First-principles data

AM05 run on InAu2Sb3 [Imm2] finished: calculated band gap = 0.00 eV
HSEsol run on 2H delafossite AlCuO2, P = 8 GPa finished: calculated band gap = 3.72 eV
PBEsol run on BaAl2ZrO6 [P4/mmm] finished: calculated band gap = 1.70 eV
PBE run on ZrWS4 [Pc], on the lattice of ZrWSe4 finished: calculated band gap = 0.00 eV
LDA (VWN) run on monoclinic PtSe4Zr [P2/m] finished: calculated band gap = 0.00 eV
mBJ run on tetragonal HfO8Si2Zr [I-4m2], (001) in-plane biaxial strain of -3% finished: calculated band gap = 6.27 eV
RPBE run on ScN [P63mc], on the lattice of InN finished: calculated band gap = 2.78 eV [experiment: unstrained ScN (Fm-3m): band gap 0.9 eV]
HSE06@PBE run on orthorhombic Al3N2P [Cmc21] finished: calculated band gap = 3.46 eV
r²SCAN run on monoclinic Cd2O7P2 [C2/m] finished: calculated band gap = 3.74 eV
HSE06@PBE run on monoclinic MgSe2Zn [Cm] finished: calculated band gap = 2.83 eV
HSE06@PBE run on monoclinic Ge7Se8Sn [Cm], [100] axis strained uniaxially by +2% finished: calculated band gap = 1.28 eV
PBE0 run on trigonal AgCl2Cu [P3m1], (0001) in-plane biaxial strain of -2.4% finished: calculated band gap = 2.71 eV
PBE0@PBE run on orthorhombic CdSe3TeZn3 [Pmm2] finished: calculated band gap = 2.32 eV
r2SCAN+D4 run on monoclinic As2Se3 [C2/m] finished: calculated band gap = 0.79 eV [experiment: As2Se3 (amorphous): optical gap 1.76 eV (298 K, Tauc gap)]
r²SCAN run on Mg2Cd6S3Se5 [Cm], -1% biaxial strain in the (001) plane finished: calculated band gap = 1.47 eV
r²SCAN run on orthorhombic HfO4Sn [Cmmm], uniaxial ε_[100] = +2.4%, ε⊥ = 0 finished: calculated band gap = 2.84 eV
HSE06@PBE run on orthorhombic O3W [Cmcm], (010) in-plane biaxial strain of +2.4% finished: calculated band gap = 2.71 eV [experiment: unstrained O3W (P21/c): band gap 2.72 eV]
GW (G0W0 from PBEsol) run on 2H-WSSe [P63mc], +1.8% shear strain between [0001] and [11-20] finished: calculated band gap = 1.13 eV [experiment: WSSe (P3m1): optical gap 1.89 eV (film, 1 layer, 4 K, reflectance contrast and photoluminescence)]
LDA run on Ga2SSeTe, atomically thin sheet, with the lattice vectors of Sb2SSeTe finished: calculated band gap = 0.00 eV
HSE06 run on trigonal AlAsIn2P2 [P3m1], with the lattice vectors of In2GaP2As finished: calculated band gap = 1.41 eV
rSCAN run on orthorhombic As2Bi2Nb3Ta [Pmm2] finished: calculated band gap = 0.00 eV
PBEsol run on Li3AsO4 [Pmn21] finished: calculated band gap = 4.24 eV
rev-vdW-DF2 run on hexagonal As4Sn3 [P63/m] finished: calculated band gap = 0.00 eV
PBE run on monoclinic Co2PdPtSi4 [Pm], [010] axis strained uniaxially by -3% finished: calculated band gap = 0.00 eV